Calculated properties

[HSEsol+SOC] Ba3C (space group Cmme): volume = 40.2 Å³ per atom
[N12-SX] RuNi3Al4 (space group P4/mmm): volume = 12.1 Å³ per atom
[PET-OMat-S (machine-learned potential)] Ge3Si13 (space group R3m): volume = 20.9 Å³ per atom
[WC] B1 HfN, uniaxial strain ε = +1.2% along [111]: volume = 11.5 Å³ per atom; vs lab value: unstrained HfN (Fm-3m): volume 11.53 Å³/atom (diffraction)
[BEEF-vdW] GaNb2C MAX phase, uniaxial strain ε = -1% along [0001]: volume = 14.6 Å³ per atom
[HSE06] Al5NPAs3 (space group R3m), at 3 GPa: volume = 19.1 Å³ per atom
[HSE06] Al4Ga2InSc3As10 (space group C2, monoclinic): volume = 25.0 Å³ per atom
[r2SCAN+D3(BJ)] Ti3ZrSe12 (space group Cm, monoclinic), uniaxial strain ε = +1% along [100]: volume = 22.3 Å³ per atom
[r²SCAN] ZrHfN2 (space group C2/m, monoclinic), -1% (001) biaxial strain: volume = 11.6 Å³ per atom
[CHGNet 0.3.0 (machine-learned potential)] CoRhScGe (space group F-43m, cubic), under 15 GPa: volume = 13.3 Å³ per atom
[GGA-PBEsol] Sc2GaF9 (space group P-3m1): volume = 15.3 Å³ per atom
[PET-OMat-S (machine-learned potential)] In2Ge2O7 (space group Fd-3m), -1.2% uniaxial strain along [110]: volume = 10.9 Å³ per atom; vs lab value: unstrained In2Ge2O7 (C2/m): volume 12.73 Å³/atom (300 K, diffraction)
[r²SCAN] MnPd4Au (space group P-1): volume = 15.3 Å³ per atom
[CHGNet 0.3.0 (machine-learned potential)] HgK4P2 (space group R-3m, rhombohedral), -0.5% (11-20) biaxial strain: volume = 35.6 Å³ per atom; vs lab value: unstrained HgK4P2 (R-3m): volume 35.78 Å³/atom (diffraction)
[PET-OMat-S+D3(BJ) (machine-learned potential)] Au2SiSe3 (space group Cc, monoclinic): volume = 23.0 Å³ per atom
[GGA-PBEsol] GaNb4C3 (space group P63/mmc, hexagonal), -1.6% (0001) biaxial strain: volume = 12.4 Å³ per atom
[r²SCAN] Ru4NbTa (space group P-3m1, trigonal): volume = 15.3 Å³ per atom
[HSE12s] Ga4CuCo2Ir (space group R-3m, rhombohedral) (remark: doubtful: a missing or small moment may come from starting with too little spin, or none): volume = 12.5 Å³ per atom
[LDA] Zn2Cd3Te5 (space group I-4m2, tetragonal): volume = 30.3 Å³ per atom
[r2SCAN+rVV10] MoWSnS6 (space group P3m1, trigonal): volume = 19.6 Å³ per atom
[r2SCAN+rVV10] MnLiNa2H6 (space group P-3m1, trigonal): volume = 11.1 Å³ per atom
[r²SCAN] Fe6In2SnPb3 (space group Imm2), at 9 GPa (remark: not the ground state): volume = 17.7 Å³ per atom
[MACE-MPA-0 (machine-learned potential)] Sn4Ru6Pd (space group P3m1, trigonal), under 3 GPa: volume = 16.8 Å³ per atom
[PET-OMat-S (machine-learned potential)] Ta2MgS4 (space group Pnnm, orthorhombic): volume = 18.1 Å³ per atom